Calculated properties

formula; symmetry; system; method; remark; result; experimental value
InGaS3; P63/mmc, #194; -; HSE06; -; theoretical band gap 0.87 eV; InGaS3 (P61): band gap 2.73 eV (imaging spectroscopic ellipsometry)
half-Heusler TiPdGe; -; -; HSE06; -; theoretical band gap 1.01 eV; -
Na3HgF6; R3, #146; at a pressure of 16 GPa; PET-MAD-S 1.6 (machine-learned potential); without LO-TO splitting; top optical phonon 513 cm-1; -
β-Si3N4; P63/m; +2% uniaxial strain along [0001]; DD-r2SCANH; -; theoretical band gap 6.49 eV; unstrained Si3N4 (amorphous): band gap 5.0 eV (298 K)
La3SeS2; P-3m1, #164; -; HISS; -; volume 26.1 Å³/atom; -
KMgCuSe2; P2/c; -; MACE-MPA-0 (machine-learned potential); -; volume 27.6 Å³/atom; -
GeGa2O4; Ama2, #40; -; MACE-MPA-0 (machine-learned potential); -; lowest optical phonon at the zone centre (negative if imaginary) 32.73 cm⁻¹; -
CaCu4P2; R-3m, #166; -; MACE-MPA-0 (machine-learned potential); -; "shear modulus (Hill average) 36.68 GPa; Young's modulus (Hill average) 97.89 GPa; elastic constant C11 178.8 GPa; elastic constant C12 91.72 GPa; elastic constant C13 46.53 GPa; elastic constant C33 166.4 GPa"; -
YInN2; I-42d, #122; -; MACE-MPA-0 (machine-learned potential); -; lowest optical phonon at the zone centre (negative if imaginary) 119.9 cm⁻¹; -
RbK3Na4S4; I4mm, #107; -; MACE-MPA-0 (machine-learned potential); -; energy of formation -1.08 eV/atom; -
SnPb2SiO8; P2/m, #10; -; HSE06; -; mean distance from the Pb site to its 6 nearest neighbours 2.135 Å; -
ZnTe (zinc telluride); -; -; DD-r2SCANH; -; theoretical smallest direct gap 2.398 eV; band gap 2.26 eV (298 K)
SrCO3 (strontium carbonate); R3m, #160; uniaxial strain ∥ [1-100]: +2%; r²SCAN; -; static permittivity 8.2; unstrained SrCO3 (strontianite, Pnma): static permittivity 8.85 (at 167 kHz)
Ga3PSb2; P3m1; +3% shear strain between [0001] and [11-20]; HSE06; -; "energy relative to the unstrained cell 2.554 meV/atom; shear stress 1.049 GPa"; -
PGaSO6; P312; -; r2SCAN+D3(BJ); -; energy of formation -0.98 eV/atom; -
C6Br4O6Ru2; C2/m; at 2 GPa; PET-OMat-S+D3(BJ) (machine-learned potential); -; volume 17.5 Å³/atom; -
Hg2Zn4S3Se3; P3m1, #156; uniaxially strained by +2% along [0001], zero transverse strain; GLLB-SC; -; theoretical smallest direct gap 1.169 eV; -
MgNiO2; I41/amd, #141; -; PBEsol; not the ground state; energy of formation -1.66 eV/atom; -
RbAg2RhF6; R-3, #148; (11-20) biaxial strain, ε = +1.6%; SevenNet-l3i5 (machine-learned potential); -; volume 17.8 Å³/atom; -
Ga2AlN2P; P3m1, #156; (11-20) biaxial strain, ε = +1%; r²SCAN; doubtful; phonon-limited resistivity at 300 K 33.5 μΩ cm; -
Sr3Ca3GeO8; C2/m; -3% biaxial strain in the (001) plane; r2SCAN+D3(BJ); -; theoretical band gap 2.45 eV; -
ZnLaNi2As2; P-3m1, #164; using the MgLaNi2As2 cell parameters; PBEsol; -; phonon-limited resistivity at 300 K 68.3 μΩ cm; -
CsRbLi2Hg2S4; Cmm2; -; PET-MAD-S 1.6 (machine-learned potential); -; "shear modulus (Hill average) 9.41 GPa; Young's modulus (Hill average) 24.50 GPa; Poisson's ratio (Hill average) 0.302; longitudinal speed of sound in a polycrystal 2.660 km/s; transverse speed of sound in a polycrystal 1.416 km/s; elastic Debye temperature 157.1 K"; -
Ni3Sb; I4/mmm, #139; -; HSE06; -; "elastic constant C13 183.0 GPa; elastic constant C33 207.6 GPa; elastic constant C44 87.39 GPa; Poisson's ratio (Hill average) 0.394; longitudinal speed of sound in a polycrystal 4.961 km/s; transverse speed of sound in a polycrystal 2.079 km/s"; -